Measurements on AgSc (Pm-3m) find a formation enthalpy of -52.5 kJ/mol. When B2 AgSc (Pm-3m) is calculated with WC (remark: doubtful: it includes the strain energy of another functional's geometry), the formation energy is -0.33 eV/atom. When perovskite YTiO3 (Pnma) is calculated with RPBE (remark: doubtful: it includes the strain energy of another functional's geometry), the formation energy is -3.03 eV/atom. We ran DFT (PBE) on trigonal TaWN2 (P3m1, #156) (remark: doubtful: it includes the strain energy of another functional's geometry) and found that its formation energy is -0.54 eV/atom. We ran DFT (PBEsol) on orthorhombic MgBe2B2O6 (Pnnm, #58) and found that its formation energy is -2.46 eV/atom. We ran PET-OMAD-S (machine-learned potential) on monoclinic HfGeSiN4 (Cc, #9) and found that its formation energy is -0.88 eV/atom. We ran PBEsol+D3 on tetragonal Al4PBi2Sb (I-42m, #121) (remark: doubtful: it includes the strain energy of another functional's geometry) and found that its formation energy is -0.07 eV/atom. When trigonal Ga2TeSe (P-3m1, #164) is calculated with PET-OMAD-S+D3(BJ) (machine-learned potential), the formation energy is -0.36 eV/atom. When InAlTe3 (R-3) is calculated with PBE+D3(BJ) (remark: doubtful: it includes the strain energy of another functional's geometry), the formation energy is -0.28 eV/atom. When orthorhombic InGaAl2As2Sb2 (Fmm2, #42) is calculated with DFT (PBE), the formation energy is -0.24 eV/atom. We ran r2SCAN meta-GGA on monoclinic CdZn3SeSTe2 (Cm, #8) and found that its formation energy is -0.67 eV/atom. When beta-TaNO (P21/c, #14) is calculated with DFT (PBE), the formation energy is -1.89 eV/atom. When trigonal K9Te3H2F (P-3m1, #164) is calculated with PET-MAD-S 1.6 (machine-learned potential), the formation energy is -1.24 eV/atom.